DFT results

As measured, HfNBr (Pmmn) has a = 3.561, b = 4.117, c = 8.644 Å (diffraction, on the paper's own axes). Calculations on HfNBr in Pmmn with PBE+D3(BJ) yield a lattice constant a of 3.561 Å, a lattice constant b of 4.117 Å and a lattice constant c of 8.638 Å.

Experiment gives Sn (Fd-3m) a volume of 34.19 Å³/atom (diffraction). With SevenNet-0 (machine-learned potential), we obtain for α-Sn in Fd-3m a volume of 37 Å³ per atom.

Calculations on Ag2Cu2Al in R3m with MACE-MPA-0 (machine-learned potential) yield a formation energy of 0.0 eV per atom.

Calculations on a neutral Bi vacancy in tetragonal KMgBi in P4/nmm (24-atom cell, from the pure elements) with r2SCAN meta-GGA yield a formation energy of 3.4 eV.